Simulation summary

| compound | symmetry | system | functional | remark | result | observed |
|---|---|---|---|---|---|---|
| chromium gallium carbide MAX phase | - | - | PW91 | - | density of states within about 0.2 eV of the Fermi level 0.820 states/eV per atom | - |
| monoclinic Cr3Se4 | - | +2% uniaxial strain along [010], other dimensions held | MS2 | - | density of states within about 0.2 eV of the Fermi level 0.256 states/eV per atom; spin polarisation near the Fermi level 89.19 %; largest spin moment on one atom 3.508 μB; energy relative to the unstrained cell 3.055 meV/atom; uniaxial stress, positive in tension 2.544 GPa | unstrained Cr3Se4 (C2/m): ordered moment 3 μB (for Cr, 4.2 K, Cr II site) |
| FeSi2V | P2_1, #4 | - | r2SCAN meta-GGA | - | density of states within about 0.2 eV of the Fermi level 0.729 states/eV per atom | - |
| β-cobalt | - | - | revTPSS | - | density of states within about 0.2 eV of the Fermi level 1.074 states/eV per atom; mean Fermi velocity 4.026 10⁵ m/s; spin polarisation near the Fermi level -72.65 %; largest spin moment on one atom 1.686 μB; energy relative to the hcp structure 13.41 meV/atom | Co (cubic close-packed (fcc), nanocrystalline, Fm-3m): ordered moment 1.8 μB (film, 21.6 nm, for Co, 300 K, SQUID magnetometry) |
| AgHf2 | I4/mmm, #139 | - | DFT-LDA | - | density of states within about 0.2 eV of the Fermi level 0.425 states/eV per atom; mean Fermi velocity 4.869 10⁵ m/s | - |
| CoCrO6Y2 | P-6m2, #187 | - | r2SCAN meta-GGA | - | density of states within about 0.2 eV of the Fermi level 0.530 states/eV per atom; spin polarisation near the Fermi level -43.93 %; largest spin moment on one atom 2.834 μB | - |
| CoCuMoNi | I-4m2, #119 | - | DFT (PBE) | - | density of states within about 0.2 eV of the Fermi level 0.819 states/eV per atom; mean Fermi velocity 2.733 10⁵ m/s | - |
| ReS5SeW2 | - | 2D sheet | DFT-LDA | - | density of states within about 0.2 eV of the Fermi level 0.533 states/eV per atom; spin polarisation near the Fermi level 12.38 %; largest spin moment on one atom 0.266 μB | - |
| Ge2HfTi | Cmmm, #65 | on the lattice of HfTiSi2 | optB86b-vdW | - | density of states within about 0.2 eV of the Fermi level 0.454 states/eV per atom | - |
| rock-salt ScN | Fm-3m | -1.2% uniaxial strain along [110] | AM05 | - | density of states within about 0.2 eV of the Fermi level 0.031 states/eV per atom; energy relative to the unstrained cell 2.087 meV/atom; uniaxial stress, positive in tension -5.001 GPa | - |
| Ga3InN3Sb | Pmm2, #25 | +1.6% uniaxial strain along [100] | PBE+D3(BJ) | - | density of states within about 0.2 eV of the Fermi level 0.135 states/eV per atom | - |
| CPbSiSn | R3m, #160 | on the lattice of GeSiCSn | DFT (PBE) | - | density of states within about 0.2 eV of the Fermi level 0.310 states/eV per atom | - |
| h-Al2Ti | - | +2.4% uniaxial strain along [100] | optB88-vdW | - | density of states within about 0.2 eV of the Fermi level 0.466 states/eV per atom; energy relative to the unstrained cell 4.675 meV/atom; uniaxial stress, positive in tension 3.933 GPa | - |
| AsNb2P | Imm2, #44 | +0.75% uniaxial strain along [001] | RPBE | doubtful | density of states within about 0.2 eV of the Fermi level 0.176 states/eV per atom | - |
| In3Li | Pm-3m, #221 | - | WC | doubtful | density of states within about 0.2 eV of the Fermi level 0.451 states/eV per atom; mean Fermi velocity 10.52 10⁵ m/s | - |
| Fe2PtPd | Pmmm | - | BLYP | - | density of states within about 0.2 eV of the Fermi level 0.629 states/eV per atom; mean Fermi velocity 4.481 10⁵ m/s; spin polarisation near the Fermi level -50.59 %; largest spin moment on one atom 2.864 μB | - |
| PtNi3 | C2/m | +2% uniaxial strain along [010] | DFT (PBE) | - | density of states within about 0.2 eV of the Fermi level 1.617 states/eV per atom; spin polarisation near the Fermi level -68.87 %; largest spin moment on one atom 0.697 μB; energy relative to the unstrained cell 2.563 meV/atom; uniaxial stress, positive in tension 3.300 GPa | - |
| B3N4Sc | Imm2, #44 | at 3 GPa | rev-vdW-DF2 | - | density of states within about 0.2 eV of the Fermi level 0.206 states/eV per atom | - |
| GeHf2SiTe2 | P-4m2, #115 | - | optB88-vdW | doubtful | density of states within about 0.2 eV of the Fermi level 0.093 states/eV per atom | - |
| IrRu2 | Immm, #71 | - | DFT (PBEsol) | - | density of states within about 0.2 eV of the Fermi level 1.000 states/eV per atom; mean Fermi velocity 5.631 10⁵ m/s | - |
| tellurium | Pm-3m, #221 | -0.75% biaxial strain in the (110) plane | DFT (PBEsol) | - | density of states within about 0.2 eV of the Fermi level 0.562 states/eV per atom; energy relative to the unstrained cell 1.002 meV/atom; mean in-plane stress, positive in tension -0.660 GPa | - |
| Ta3W3N4 | P4mm | -0.5% uniaxial strain along [110] | r2SCAN meta-GGA | - | density of states within about 0.2 eV of the Fermi level 0.262 states/eV per atom; energy relative to the unstrained cell 0.589 meV/atom; uniaxial stress, positive in tension -3.219 GPa | - |
| Fe2Ni3 | I4/mmm, #139 | - | DFT (PBE) | - | density of states within about 0.2 eV of the Fermi level 0.721 states/eV per atom; spin polarisation near the Fermi level -52.85 %; largest spin moment on one atom 2.642 μB | - |
| bismuth vanadate | Cmmm, #65 | - | DFT-LDA | doubtful | density of states within about 0.2 eV of the Fermi level 0.108 states/eV per atom | - |